Simulation summary

According to DFT (PBE), WMoSb2 [P-6m2] (+1.6% biaxial strain in the (10-10) plane, other dimensions held) has a mean nearest-neighbor separation of 2.772 Å, a smallest first-neighbour distance of antimony of 2.772 Å and a longest Sb bond length in the first coordination shell of 2.781 Å.
At the MACE-MPA-0 (machine-learned potential) level, MoVN2 [No. 194] (ε_biax = +0.8% in the (0001) plane) shows a V/N of 9.5 Å3/atom.
At the BLYP level, RhO2 [Fm-3m] shows a V/N of 10.3 Å3/atom.
According to HSE06@PBE, Ca2BaSb2 [No. 36] has a calculated electronic band gap of 0.73 eV.
At the DFT (PBEsol) level, ordered In0.5Ga0.5TlSe2 [No. 10] (ε_biax = +0.5% in the (001) plane) shows a calculated electronic band gap of 0.00 eV.
According to PET-OMat-S (machine-learned potential), RuWO4 [No. 113] has a V/N of 11.3 Å3/atom.
At the DFT (PBEsol) level, BNbC2 [No. 186] shows a formation energy of 0.54 eV atom⁻¹.
At the rev-vdW-DF2 level, SnGeSb4Te8 [P2/m] (-0.75% uniaxial strain along [100]) shows a longest Sb bond length in the first coordination shell of 3.234 Å and a mean transverse normal strain of 0.253 %.
At the DFT (PBEsol) level, HfTiCu2Ge2 [Cmcm] shows a formation energy of -0.53 eV atom⁻¹.
According to DFT (r2SCAN), AlIn6P5As2 [No. 107] has a V/N of 21.2 Å3/atom.
According to HSE06@PBE, ordered W0.25Mo0.75S1.5Se0.5 [No. 187] (remark: doubtful: the k-points may have missed a band edge, or a crossing of bands) has a calculated electronic band gap of 1.24 eV.
At the DFT (r2SCAN) level, ordered NaTa0.5Nb0.5O3 [No. 146] (remark: doubtful) shows a hole effective mass (harmonic mean over directions) of 4.372 mₑ.
At the r2SCAN+rVV10 level, ordered SnS1.5Se0.5 [No. 8] (external pressure of 1.5 GPa) shows a hole effective mass (harmonic mean over directions) of 0.886 mₑ.
According to PET-OMat-S (machine-learned potential), tellurium dioxide (TeO2) [No. 96] (ε_biax = -0.8% in the (001) plane) has a strain-induced change in total energy of 0.467 meV atom⁻¹ and a half-trace of the in-plane stress tensor (compression negative) of -0.594 GPa.
According to DFT (r2SCAN), Y2PTe2S [No. 164] (external pressure of 8 GPa) has an electronic density of states near the Fermi level (within about 0.2 eV) of 0.741 states/eV per atom.
At the PBE0@PBE level, MgTe [F-43m] shows a calculated direct gap E_g,dir of 3.759 eV. Measurements on it find a band gap of 3.5 eV (quoted in the Experimental column of Table 1).
At the hybrid DFT (HSE06) level, zinc-blende ZnS [F-43m] (+2% biaxial strain in the (111) plane, other dimensions held) shows a calculated electronic band gap of 2.68 eV. Measurements on unstrained ZnS (cubic, F-43m) find a band gap of 3.8 eV (single crystal).
At the r2SCAN+rVV10 level, Cu3CSe [Pmmm] (remark: doubtful: it includes the strain energy of another functional's geometry) shows a formation energy of 0.52 eV atom⁻¹.
According to SevenNet-l3i5 (machine-learned potential), ordered Ga0.75Al0.25Sb0.5As0.5 [No. 115] (remark: without LO-TO splitting) has a highest phonon wavenumber at q = 0 (without LO–TO splitting) of 323 1/cm.
According to MACE-MPA-0 (machine-learned potential), In4BP4As [No. 44] has a V/N of 23.8 Å3/atom.
According to DFT (r2SCAN), AuAg3 [R-3m] has an electronic density of states near the Fermi level (within about 0.2 eV) of 0.242 states/eV per atom and a ⟨v_F⟩ of 13.96 10⁵ m/s.
According to GFN1-xTB (tight binding), copper (Cu) has a bulk modulus K of 72 GPa. Experimentally, Cu (Fm-3m) has a bulk modulus of 140 GPa (fcc).
At the SevenNet-0 (machine-learned potential) level, CoFe2MnB2 [No. 8] (+1.6% equibiaxial strain in (001), other strain components zero) shows a strain-induced change in total energy of 5.555 meV atom⁻¹ and a half-trace of the in-plane stress tensor (compression negative) of 6.064 GPa.
At the DFT-LDA level, ordered ReS1.5Te0.5 [No. 156] (at the lattice parameters of W2S3Te) shows an electronic density of states near the Fermi level (within about 0.2 eV) of 0.811 states/eV per atom and a maximum local spin moment of 0.000 μB.
According to HSE06@PBE, SnGe2N4 [No. 160] (shear strain of +2.4% between the [1-100] and [11-20] directions) has a calculated direct gap E_g,dir of 2.104 eV.
According to DFT (PBEsol), RuMoN2 [R-3m] has a crystal density of 9.695 g/cm^3, a mean nearest-neighbor separation of 2.127 Å, a lattice parameter a of 3.167 Å, a c-axis lattice parameter of 13.32 Å and an avg. NN distance at the Ru site (6 neighbors) of 2.115 Å.
According to GFN1-xTB (tight binding), GeSi2C3 [No. 186] (ε_biax = -1.6% in the (11-20) plane) has an electron effective mass of 0.61 mₑ.
At the hybrid DFT (HSE06) level, ZrGe3O8 [No. 6] shows a calculated electronic band gap of 4.84 eV.
At the HSE06@PBE level, a nanosheet of GST124 (GeSb2Te4) (under an in-plane biaxial strain of +0.75%) shows a calculated electronic band gap of 0.62 eV.
According to DFT (PBE), Al3Sb2As [P3m1] has an electron effective mass of 0.09 mₑ.
According to DFT (PBE), PbCdSSe [No. 160] has a V/N of 25.2 Å3/atom.
At the DFT (PBEsol) level, a nanosheet of lithium bromide (LiBr) (under an in-plane biaxial strain of +3.2%) shows a strain-induced change in total energy of 7.223 meV atom⁻¹ and a mean normal membrane stress (tension positive) of 0.870 N/m.